Computed values

* orthorhombic TiNiSi (Pnma), at p = 6 GPa: PET-MAD-S 1.6 (machine-learned potential) cell volume per atom 12.6 Å^3/atom [measured: TiNiSi (Pnma) at ambient pressure: volume 13.19 Å³/atom (diffraction)]
* rhombohedral WNb2Mo3Co7 (R3m): SevenNet-l3i5 (machine-learned potential) cell volume per atom 13.1 Å^3/atom
* tetragonal Sr2NbSnO6 (P4/mmm): DFT (PBEsol) cell volume per atom 13.4 Å^3/atom
* orthorhombic RuIrO4 (Cmmm), (010) plane strained biaxially by -0.8%: r2SCAN meta-GGA cell volume per atom 10.5 Å^3/atom
* hydrophilite (calcium chloride), (010) plane strained biaxially by -2.4%: PET-OMAD-S (machine-learned potential) cell volume per atom 27.0 Å^3/atom [measured: unstrained CaCl2 (Pnnm): volume 28.09 Å³/atom (diffraction)]
* hexagonal Ru3Co3Al2 (P-6m2): DFT-LDA (remark: doubtful) cell volume per atom 12.0 Å^3/atom
* Pt2Bi3P (P21): PET-OMAD-S (machine-learned potential) cell volume per atom 22.7 Å^3/atom
* Cd2TeSe (P-4m2), -3% biaxial strain in the (001) plane: bond-order (force field) cell volume per atom 29.8 Å^3/atom
* orthorhombic PtNiGe2 (Pmc21), (001) plane strained biaxially by +3.6%: DFT (PBEsol) cell volume per atom 15.5 Å^3/atom
* trigonal Ga2AsSb (P3m1), (0001) plane strained biaxially by +1%: PBE+D3(BJ) cell volume per atom 26.3 Å^3/atom
* monoclinic CoNi3GeSi3 (Pm): DFT (PBEsol) cell volume per atom 12.0 Å^3/atom
* orthorhombic distrontium silicide, (010) plane strained biaxially by -1.5%: PET-MAD-S 1.6 (machine-learned potential) cell volume per atom 32.7 Å^3/atom [measured: unstrained Sr2Si (Pnma): volume 33.35 Å³/atom (diffraction)]